formula  symmetry  system  lab value  functional  result
orthorhombic Nb8Mo  Fmmm  -  -  r2SCAN+rVV10  ΔHf 0.0 eV/atom
cubic Ca3ZnTe4  P-43m  -  -  HSE06  theoretical minimum direct band gap 2.65 eV
orthorhombic silicon diselenide  -  -  -  r2SCAN+rVV10  B0 15 GPa
PtRhTe3  R-3m  -  -  r2SCAN+rVV10  ρ 9.60 g/cc; formation energy with respect to competing phases 30 meV/atom; cohesive energy (E_coh) 4.30 eV/atom; DOS at the Fermi level 0.51 per eV per atom
stannite Cu2CdSiTe4  -  -  density 5.8811 g/cm³ (tetragonal, calculated from X-ray cell)  HSE06  theoretical minimum direct band gap 1.32 eV; ρ 5.72 g/cc; formation energy with respect to competing phases -12 meV/atom
rhombohedral LiScS2  R-3m  -  -  r2SCAN  aa component of the lattice thermal conductivity tensor at room temperature (BTE with r2SCAN force constants) 6.82 W m-1 K-1; BTE-calculated b-direction phonon thermal conductivity κph at room temperature in r2SCAN 6.82 W m-1 K-1; lattice thermal conductivity along [001] at room temperature obtained by solving the BTE with r2SCAN force constants 2.42 W m-1 K-1; phonon MFP at 50% of cumulative κL at room temperature from the Boltzmann transport equation with r2SCAN 14.4 nm; isotopically pure average lattice thermal conductivity at room temperature (r2SCAN, BTE) 5.38 W m-1 K-1; four-phonon (4ph) share of scattering among the phonons responsible for heat transport at room temperature from the Peierls–Boltzmann equation in r2SCAN 18.2 %
HgCrTeO6  C2/c  -  -  HSE06  theoretical minimum direct band gap 2.87 eV; theoretical Eg (with SOC) 2.85 eV
boron subarsenide (B6As)  -  -  thermal conductivity 1.2 W/(cm K) (single crystal, 298 K)  Boltzmann equation in r2SCAN  proportion of κL due to wave-like phonon tunnelling at room temperature (Boltzmann equation, r2SCAN) 0.14 %; lattice thermal conductivity anisotropy κ_max/κ_min at room temperature (r2SCAN) 1.21; smallest principal value of the lattice thermal conductivity tensor at room temperature calculated with the r²SCAN functional 121.77 W m-1 K-1; mean relative phonon linewidth at room temperature (r2SCAN) 0.2 %; r2SCAN BTE lattice thermal conductivity at room temperature, averaged over x, y and z 139.19 W m-1 K-1
wadeite (K2ZrSi3O9)  -  -  volume 14.14 Å³/atom (diffraction)  r2SCAN  volume per atom 14 Å^3/atom
Y4SnN3  P63/mmc  -  -  r2SCAN  ΔHf -1.6 eV/atom
orthorhombic BaZn2Sb2  Pnma  (101) facet  -  r2SCAN  ionisation energy 3.4 eV
rhombohedral PrGeO  R-3m  -  -  r2SCAN  γ_min for Γ-point modes with ω > 50 cm⁻¹ 0.74; Gruneisen parameter of the highest-frequency Gamma-point phonon 0.74; pressure coefficient of the highest zone-center phonon frequency 3.07 cm⁻¹ per GPa; highest Γ-point phonon frequency without LO–TO splitting 403 cm^-1; pressure shift rate dν/dP of the highest-wavenumber Raman band 3.07 cm⁻¹ per GPa; bulk modulus from hydrostatic compression 97 GPa